1. Rb2NbCl6 [Fm-3m]: PET-MAD-S 1.6 (machine-learned potential) volume 28.5 Å³ per atom
2. C4H6O2S2 [P-1, triclinic], external pressure of 6 GPa: PET-MAD-S 1.6+D3(BJ) (machine-learned potential) volume 8.4 Å³ per atom; vs lab value: C4H6O2S2 (P-1) at ambient pressure: volume 10.92 Å³/atom (153 K, diffraction)
3. In5BP6 [C2/m, monoclinic]: r2SCAN volume 20.1 Å³ per atom
4. trigonal BaSi2 [P-3m1]: r2SCAN volume 25.5 Å³ per atom; vs lab value: volume 25.20 Å³/atom (diffraction)